{"formula": "r-boron nitride", "sg": "R3m", "case": "(0001) in-plane biaxial strain of +2%", "observed": "BN (hexagonal (layered), P63/mmc): smallest direct gap 6.42 eV (film, 300 K, photocurrent excitation spectroscopy)", "xc": "rev-vdW-DF2", "calculated minimum direct band gap [eV]": 4.560}
{"formula": "CaYCu4", "sg": "F-43m", "xc": "r²SCAN", "heat of formation [eV/atom]": -0.10}
{"formula": "MgPbSeS", "sg": "I4_1md", "xc": "HSE06", "heat of formation [eV/atom]": -0.94}
{"formula": "SrScAgS3", "sg": "Cmcm", "case": "lattice fixed to that of SrScAgSe3", "xc": "evGW@r²SCAN", "calculated minimum direct band gap [eV]": 3.711}
{"formula": "In4AsPSb2", "sg": "I-4", "case": "-1% uniaxial strain parallel to [001]", "xc": "r²SCAN+D3(BJ)-ATM", "average volume per atom [A^3/atom]": 30.4}
{"formula": "Li2BaSnO4", "sg": "I-42m", "xc": "MACE-MPA-0+D3(BJ) (machine-learned potential)", "heat of formation [eV/atom]": -2.24}
{"formula": "HfIn2Sn", "sg": "I-4m2", "xc": "PBEsol", "density of states N(E) averaged over approximately E_F ± 0.2 eV [states/eV per atom]": 0.374, "average v_F [10⁵ m/s]": 5.799, "Voigt–Reuss–Hill shear modulus [GPa]": 34.55, "Young's modulus (Voigt–Reuss–Hill average) [GPa]": 91.26, "elastic tensor component C11 [GPa]": 118.0, "elastic tensor component C12 [GPa]": 79.45}
{"formula": "Pd5SnSe2", "sg": "I4/mmm", "xc": "r²SCAN+D3(BJ)", "remark": "without LO-TO splitting", "highest phonon wavenumber at q = 0 (without LO–TO splitting) [cm-1]": 225}
{"formula": "AlGaSSe2", "sg": "R3m", "xc": "OFR2", "hole conductivity effective mass (directional harmonic mean) [m_0]": 0.530}
{"formula": "Ta3Nb3Ir2", "sg": "Pmm2", "xc": "OFR2", "remark": "doubtful: it includes the strain energy of another functional's geometry", "heat of formation [eV/atom]": -0.47}
{"formula": "Mo2GaC", "sg": "R-3m", "case": "lattice fixed to that of Cr2GaC", "observed": "unstrained Mo2GaC (MAX phase): band gap 0 eV (a metal, no gap)", "xc": "LDA", "calculated energy band gap [eV]": 0.00}
{"formula": "Ba2NiPdO6", "sg": "P-3m1", "xc": "PBEsol", "maximum zone-centre phonon frequency ω_max of the modelled cell [cm-1]": 616.7}
{"formula": "MgZn3Cl8", "sg": "C2", "xc": "r²SCAN", "bulk elastic modulus [GPa]": 9}
{"formula": "Sc2AuGa3", "sg": "P3m1", "xc": "WC", "density of states N(E) averaged over approximately E_F ± 0.2 eV [states/eV per atom]": 0.265}
{"formula": "In2TeS", "sg": "Pmn2_1", "xc": "LDA", "conduction-band effective mass [m_0]": 0.16}
{"formula": "LaNi4Zn", "sg": "Cmmm", "xc": "HSE06", "average volume per atom [A^3/atom]": 14.6}
{"formula": "silicon monophosphide (SiP)", "sg": "C2/m", "case": "+3% uniaxial strain parallel to [010]", "observed": "unstrained SiP (Cmc21): highest zone-centre phonon 554 cm⁻¹ (polarised Raman)", "xc": "HSE06+D3(BJ)", "remark": "without LO-TO splitting", "highest phonon wavenumber at q = 0 (without LO–TO splitting) [cm-1]": 568}
{"formula": "RbY2AgS4", "sg": "P-6m2", "xc": "LDA", "min. optical phonon freq. at Γ (imag. as negative) [cm-1]": -31.07}
{"formula": "chalcopyrite copper thiogallate", "observed": "volume 18.72 Å³/atom (diffraction)", "xc": "PBEsol", "average volume per atom [A^3/atom]": 18.3}
{"formula": "MgAg2Zn", "sg": "P4/mmm", "xc": "PBEsol", "out-of-plane (c-axis) ρλ product [10⁻¹⁶ Ω m²]": 8.466}
{"formula": "Sn3Si6C", "sg": "Cm", "xc": "HSE06", "calculated energy band gap [eV]": 0.46}
{"formula": "Cu2GeS2Se", "sg": "Imm2", "case": "(001) in-plane biaxial strain of -0.5%", "xc": "MACE-MPA-0 (machine-learned potential)", "remark": "without LO-TO splitting", "highest phonon wavenumber at q = 0 (without LO–TO splitting) [cm-1]": 330}
{"formula": "Sn2PbSiO8", "sg": "Imm2", "xc": "PBEsol", "conduction-band effective mass [m_0]": 0.17}
{"formula": "NbBSe", "sg": "R-3m", "xc": "rVV10", "min. optical phonon freq. at Γ (imag. as negative) [cm-1]": 98.11}